Calculated properties

r2SCAN run on In7AlN8 [Pm], -0.5% biaxial strain in the (001) plane finished: strain energy = 0.770 meV atom⁻¹, mean in-plane normal stress in the tension-positive convention = -1.426 GPa
PBE run on K2NiF4-type Sr2RuO4, +2% biaxial strain in the (100) plane finished: mean atomic volume = 14.2 A^3/atom; vs measured: unstrained Sr2RuO4 (I4/mmm): volume = 13.75 Å³/atom (diffraction)
SevenNet-0 (machine-learned potential) run on BaSr2Zr3O9 [P4/mmm, No. 123] finished: formation energy per atom = -3.24 eV/atom
SCAN run on double perovskite Ba2CoMoO6, at 5 GPa finished: mean density of states in a window of roughly ±0.2 eV centred on E_F = 0.424 states/eV per atom, spin polarization ratio near the Fermi energy = -99.99 %, largest atomic spin magnetic moment = 2.661 Bohr magnetons; vs measured: Ba2CoMoO6 (Fm-3m) at ambient pressure: ordered moment = 2 μB (for Co, 4 K, neutron diffraction)
EAM (force field) run on Co2PtNi [Cmmm], -2.25% uniaxial strain along [001] finished: mean atomic volume = 11.7 A^3/atom
PET-OMat-S (machine-learned potential) run on CoAg3Cu2Sn6 [P-3m1, No. 164], +1% uniaxial strain along [11-20] finished: strain energy = 0.134 meV atom⁻¹, uniaxial stress σ (positive in tension) = 0.211 GPa
GFN1-xTB (tight binding) run on In2Ga2AlN5 [Imm2, No. 44] finished: lowest zone-center optical phonon frequency (negative if imaginary) = 65.23 cm^-1
rev-vdW-DF2 run on NiPSe3 [R3], -1.5% biaxial strain in the (0001) plane finished: net magnetization = 0.00 Bohr magnetons per atom
PBEsol run on PtPd2NiSi4 [Pm, No. 6], +2% uniaxial strain along [100] finished: mean atomic volume = 14.1 A^3/atom
RPBE run on HgSn3 [P63/mmc, No. 194] (remark: doubtful: the k-mesh, or the interpolation on it, may be too coarse) finished: mean density of states in a window of roughly ±0.2 eV centred on E_F = 0.453 states/eV per atom
rev-vdW-DF2 run on GaBNSb [P3m1, No. 156] finished: mean atomic volume = 16.5 A^3/atom
LDA run on Ag2CoSn [P4/nmm, No. 129] finished: mean density of states in a window of roughly ±0.2 eV centred on E_F = 0.471 states/eV per atom
PBE run on InTaO4 [Cmc21, No. 36] finished: ρ_calc = 7.404 g/cc, average distance from each atom to its closest neighbor = 1.977 Å, unit-cell parameter a = 3.656 Å, lattice parameter b = 16.66 Å, unit-cell parameter c = 5.299 Å, average distance from the In site to its 6 nearest neighbors = 2.287 Å
PBEsol run on ThCr2B6 [Immm, No. 71], -2% uniaxial strain along [001] finished: mean atomic volume = 9.2 A^3/atom; vs measured: unstrained ThCr2B6 (Immm): volume = 9.67 Å³/atom (diffraction)
GFN1-xTB (tight binding) run on B20 CoSi [P213, No. 198], -4.5% uniaxial strain along [110], other dimensions held finished: strain energy = 24.56 meV atom⁻¹, uniaxial stress σ (positive in tension) = -16.34 GPa
LDA run on VTiCN [P4/mmm, No. 123] finished: mean atomic volume = 8.9 A^3/atom
HSE06@PBE run on Cs2Au4CdS4 [Ibam, No. 72] finished: calculated bandgap energy = 3.04 eV
PET-MAD-S 1.6 (machine-learned potential) run on HgZn3S2Te2 [P3m1, No. 156] finished: mean atomic volume = 25.6 A^3/atom
PBE run on K5AgSe3 [P-62m, No. 189] finished: calculated E_g^dir = 1.150 eV
WC run on Ga5AlN6 [Cm, No. 8] (remark: doubtful: it includes the strain energy of another functional's geometry) finished: formation energy per atom = -0.66 eV/atom
PBEsol run on TlAlO2 [Fd-3m] finished: mean atomic volume = 16.0 A^3/atom; vs measured: TlAlO2 (R-3m): volume = 14.90 Å³/atom (diffraction)
rev-vdW-DF2 run on Pb2CdI6 [P3m1, No. 156] finished: mean atomic volume = 40.0 A^3/atom
PBE run on InCrO3 [R3c, No. 161], -1% biaxial strain in the (10-10) plane finished: unit-cell parameter c = 13.72 Å, ρ_calc = 6.410 g/cc, average distance from each atom to its closest neighbor = 2.010 Å, d_min(O–first shell) = 1.976 Å, maximum first-shell bond length around oxygen = 2.299 Å, strain component in the direction normal to (10-10) = 0.859 %
GFN1-xTB (tight binding) run on InGa3O6 [R3, No. 146], +1.5% uniaxial strain along [0001], other dimensions held finished: uniaxial stress σ (positive in tension) = 2.586 GPa